formula	symmetry	case	theory	remark	result	measured
monoclinic W6C5	C2/m	(110)-oriented surface, film 4.4 angstroms in thickness	r²SCAN	-	vacuum work function 4.29 eV	-
monoclinic Co3Cu2	C2/m	(001)-oriented surface, film 3.9 angstroms in thickness	GGA-PBEsol	-	D(E) averaged from about 0.2 eV below to about 0.2 eV above EF 1.187 states/eV per atom; near-EF spin polarization -69.77 %; maximum local spin moment 1.699 Bohr magnetons	-
2H-tungsten(IV) sulfide	-	sheet, 4-layer slab	HSE06@PBE	-	theoretical VBM–CBM gap 1.63 eV	WS2 (tetralayer, P63/mmc): optical gap = 1.49 eV (few layers, 4 layers, 300 K, photoluminescence)
monoclinic barium diazenide	C2/c	(010)-oriented surface, film 4.4 angstroms in thickness	GGA-PBEsol	-	vacuum work function 1.76 eV	-
rhombohedral SnGeSeTe	R3m	(11-20)-oriented surface, film 4.2 angstroms in thickness	GGA-PBE	-	VBM depth below vacuum 4.63 eV	-
zinc-blende mercury(II) selenide	F-43m	(110)-oriented surface, film 4.3 angstroms in thickness	DFT-LDA	doubtful: it includes the strain energy of another functional's geometry	E_surf 0.25 J/m2	-
InGaAlSbAs2	C2	-	MACE-MPA-0 (machine-learned potential)	-	longitudinal sound speed in the polycrystalline material 4.287 km/s; polycrystalline transverse sound velocity 2.307 km/s; Debye temperature from elastic constants 254.3 K	-
SiGe	P1	As substituting for Ge (site 4 of 4), 1 in 16	GGA-PBEsol	doubtful	substitution energy 0.49 eV	-
tetragonal Co2ZrSi2	I4/mmm	(100)-oriented surface, film 5.6 angstroms in thickness	optB86b-vdW	doubtful: it includes the strain energy of another functional's geometry	E_surf 2.88 J/m2	-
trigonal scandium sesquioxide	P-3m1	-	r²SCAN	-	mean atomic volume 11.1 Å^3/atom	Sc2O3 (Ia-3): volume = 11.92 Å³/atom (diffraction)
B1 rubidium bromide	-	(110)-oriented surface, film 12.4 angstroms in thickness	GGA-PBE	-	theoretical VBM–CBM gap 3.66 eV	bulk RbBr (rocksalt, Fm-3m): band gap = 7.4 eV
monoclinic ordered Sn0.2Ge0.8	C2/m	(100)-oriented surface, 12.1-Å-thick slab passivated with hydrogen	r²SCAN	-	E_vac − E_CBM 3.99 eV	-
orthorhombic Hf3Nb5C8	Amm2	-	r²SCAN	doubtful	D(E) averaged from about 0.4 eV below to about 0.4 eV above EF 0.298 states/eV per atom	-
trigonal PdCo2	P-3m1	(10-10)-oriented surface, film 9.1 angstroms in thickness	GGA-PBE	-	D(E) averaged from about 0.2 eV below to about 0.2 eV above EF 1.051 states/eV per atom; near-EF spin polarization -68.61 %; maximum local spin moment 1.970 Bohr magnetons	-
Sr4Sb4BiP3	I4mm	-	LAK	doubtful: it includes the strain energy of another functional's geometry	heat of formation -0.64 eV/atom	-
orthorhombic PdPtCd4Zn2	Pmm2	-	GGA-PBE	-	lattice constant a 3.067 Å; lattice constant b 4.612 Å; lattice constant c 10.12 Å	-